Computed values

formula & space group & case & method & remark & theoretical E$_{gap}$ [eV] & lab value \\
\hline
CuTaS$_{3}$ & Pnma, #62 & - & HSE & doubtful: the step to a band edge, which was taken from another method's bands, may not hold here & 1.1 & band gap 1.24 eV (photoluminescence) \\
Hf$_{2}$InC MAX phase & P6$_{3}$/mmc, #194 & - & vdW-DF-cx & - & 0.0 & band gap 0 eV (211 MAX phase, a metal, no gap) \\
CoNiSi$_{4}$ & R$\bar{3}$m, #166 & - & GGA-PBE & - & 0.0 & - \\
PbSnTe2 & R-3m & (11-20) surface, 4.6 Å film & HSE & - & 1.4 & - \\
Zr$_{2}$SnGeO$_{8}$ & I$\bar{4}$2m, #121 & - & PBE0@PBE & - & 5.0 & - \\
BN & Fmm2, #42 & ultrathin sheet, 2-layer slab & HSE06@PBE & - & 5.4 & BN (hexagonal, P63/mmc): band gap 5.9 eV (monolayer, 298 K, approximate value) \\
Sb$_{4}$S$_{3}$Se$_{3}$ & Pm, #6 & - & PBE+D3(BJ) & - & 0.9 & Sb4S3Se3 (alloy, Pnma): band gap 1.33 eV (nanostructure, optical absorption) \\
AlSb & - & (110) film, about 9 Å thick & PBEsol+D3 & - & 0.7 & - \\
Li$_{3}$Bi & P6$_{3}$/mmc, #194 & - & HSE06+D3(BJ) & - & 0.9 & Li3Bi (Fm-3m): band gap 0.7 eV (thermal gap) \\
delta-TiH$_{2}$ (111) & Fm$\bar{3}$m, #225 & t$_{film}$ = 12.8 Å & GGA-PBEsol & - & 0.0 & bulk TiH2 (Fm-3m): band gap 0 eV (metallic, no gap) \\
BiSbSe$_{3}$ (100) & Pnma, #62 & t$_{film}$ = 5.8 Å & r²SCAN & - & 1.2 & - \\
InAlSe$_{2}$Te & Cm, #8 & ultrathin sheet, 1 layer thick & PBEsol+D3 & - & 0.0 & - \\